indium gallium selenide (InGaSe$_{2}$), isolated sheet / PBE (remark: without LO-TO splitting) / highest Γ-point phonon frequency 261 1/cm
hexagonal intermetallic RuCuAl$_{6}$ (space group P$\bar{6}$m2) / PET-OMat-S (machine-learned potential) (remark: without LO-TO splitting) / highest Γ-point phonon frequency 371 1/cm
Cu2O (space group Pn-3m) / PET-MAD-S 1.6 (machine-learned potential) (remark: without LO-TO splitting) / highest Γ-point phonon frequency 660 1/cm; vs measured: highest zone-centre phonon 79 meV (Γ4- (Γ15-) mode)
InOBr (space group Pmmn), +4.5% uniaxial strain along [010] / PET-OMat-S+D3(BJ) (machine-learned potential) (remark: without LO-TO splitting) / highest Γ-point phonon frequency 533 1/cm
tetragonal sodium magnesium arsenide (NaMgAs) (space group P4/nmm), (001)-plane biaxial strain: -2.4% / SevenNet-0+D3(BJ) (machine-learned potential) (remark: without LO-TO splitting) / highest Γ-point phonon frequency 292 1/cm
trigonal Cd$_{2}$SSe (space group P3m1) / PBE+D4 (remark: without LO-TO splitting) / highest Γ-point phonon frequency 261 1/cm
orthorhombic intermetallic TaW (space group Cmmm) / PET-OMat-S (machine-learned potential) (remark: without LO-TO splitting) / highest Γ-point phonon frequency 186 1/cm
trigonal Te (space group P3121), -1.5% biaxial strain in the (0001) plane / LDA (remark: without LO-TO splitting) / highest Γ-point phonon frequency 123 1/cm; vs measured: unstrained Te (P3221): highest zone-centre phonon 142 cm⁻¹ (Raman)
cubic CdS (space group F$\bar{4}$3m) / MS2 (remark: without LO-TO splitting) / highest Γ-point phonon frequency 230 1/cm; vs measured: CdS (F-43m): highest zone-centre phonon 246 cm⁻¹ (film, 4.1 nm, 100 K, in situ resonant Raman)
L12 Pd$_{3}$Au / LDA (remark: without LO-TO splitting) / highest Γ-point phonon frequency 221 1/cm
HgZnSe2 (space group P3m1), +2% uniaxial strain along [0001], other dimensions held / Stillinger-Weber (force field) (remark: without LO-TO splitting) / highest Γ-point phonon frequency 310 1/cm
MoTe2, sheet, +0.8% uniaxial strain in its plane, at right angles to a shortest lattice vector / LDA (remark: without LO-TO splitting) / highest Γ-point phonon frequency 295 1/cm
trigonal Al$_{2}$PSb (space group P3m1) / r2SCAN (remark: without LO-TO splitting) / highest Γ-point phonon frequency 416 1/cm
wurtzite InSb, (11$\bar{2}$0)-plane biaxial strain: +2.4% / PET-OMAD-S+D3(BJ) (machine-learned potential) (remark: without LO-TO splitting) / highest Γ-point phonon frequency 175 1/cm; vs measured: unstrained InSb (zincblende, F-43m): highest zone-centre phonon 179.6 cm⁻¹ (300 K, polarized micro-Raman)
B1 LaAs, (001)-plane biaxial strain: -3% / MACE-MPA-0 (machine-learned potential) (remark: without LO-TO splitting) / highest Γ-point phonon frequency 157 1/cm
hexagonal Ru$_{4}$SiGe (space group P$\bar{6}$m2) / PET-OMat-S (machine-learned potential) (remark: without LO-TO splitting) / highest Γ-point phonon frequency 304 1/cm
tetragonal PtS / PBE (remark: without LO-TO splitting) / highest Γ-point phonon frequency 453 1/cm
cubic cesium rubidium oxide (CsRbO) (space group F$\bar{4}$3m), under biaxial strain of -1.5% in the (001) plane, other dimensions fixed / PBEsol (remark: without LO-TO splitting) / highest Γ-point phonon frequency 168 1/cm
γ-InSe (space group R3m), +1.5% uniaxial deformation along [11$\bar{2}$0] / PET-MAD-S 1.6+D3(BJ) (machine-learned potential) (remark: without LO-TO splitting) / highest Γ-point phonon frequency 231 1/cm; vs measured: unstrained InSe (γ (3R), R3m): highest zone-centre phonon 225 cm⁻¹ (single crystal, A1 nonpolar mode, Raman scattering)
monoclinic Tl$_{2}$BiSbS$_{4}$ (space group C2/m) / PBEsol (remark: without LO-TO splitting) / highest Γ-point phonon frequency 239 1/cm
orthorhombic intermetallic FeCoPtNi (space group Pmmm) / PET-OMat-S (machine-learned potential) (remark: without LO-TO splitting) / highest Γ-point phonon frequency 240 1/cm
orthorhombic ruthenium cobalt platinum silicide (RuCoPtSi$_{6}$) (space group Imm2) / PET-OMat-S (machine-learned potential) (remark: doubtful: it relaxed to a cell whose proportions differ from the given one's by over 8%; without LO-TO splitting) / highest Γ-point phonon frequency 429 1/cm
tetragonal magnesium mercury sulfide (MgHg$_{4}$S$_{5}$) (space group I$\bar{4}$m2) / PBEsol (remark: without LO-TO splitting) / highest Γ-point phonon frequency 343 1/cm
tetragonal intermetallic LaSc (space group P4/mmm), (001)-plane biaxial strain: +2% / PET-OMat-S (machine-learned potential) (remark: without LO-TO splitting) / highest Γ-point phonon frequency 156 1/cm